When Ni_Ga (site 2 of 6) in ordered Ga0.75Al0.25P0.75Sb0.25 (space group P3m1) (1 out of 18) is calculated with HSEsol, the calculated energy gap between occupied and unoccupied states is 0.000 eV and the largest single-site spin moment (m_max) is 0.895 μ_B.
We ran EV93 on a sheet of In2Ga2S3Se (space group Cm) (1 layer) (remark: doubtful) and found that its E_vac − E_CBM is 3.64 eV.
We ran OFR2 on iron monoboride (space group Pnma) and found that its magnetic moment per atom is 0.58 μB per atom. Experiment gives it a saturation moment per atom of 0.55 μB (beta-FeB type, 4 K, magnetometry).
We ran PBEsol on K2Au2ZrS4 (space group C222) and found that its lattice parameter along the a axis is 5.903 angstrom, its cell parameter along the b axis is 12.85 angstrom, its c lattice constant is 5.894 angstrom, its density ρ is 5.138 g/cm^3, its mean nearest-neighbour distance is 2.662 angstrom and its avg. distance from Au to its 4 NNs is 2.528 angstrom.
We ran PBEsol on Pb_Ga (site 2 of 3) in Mg2NiGa8 (space group Cmmm) (1 out of 24) and found that its substitution energy E_sub is 0.66 eV.
When a (11-20)-oriented ordered In0.2Al0.8As0.2Sb0.8 surface (space group R3m) (6.5 Å thick layer) is calculated with PBEsol, the E_vac − E_CBM is 4.89 eV.
When neutral Va_V (site 1 of 2) in ordered Hf0.5Ti0.5VO4 (space group Imm2) (supercell of 36 atoms) is calculated with r2SCAN, the electronic DOS in a window of about ±0.4 eV centered on the Fermi energy is 0.152 states/eV per atom, the spin polarization around the Fermi energy is 63.64 %, the M_tot per cell is 1 μ_B and the largest single-site spin moment (m_max) is 0.538 μ_B.
We ran r2SCAN on a (001)-oriented RaCrS2 surface (space group P4/nmm) (9.1 Å thick layer) and found that its workfunction is 2.91 eV.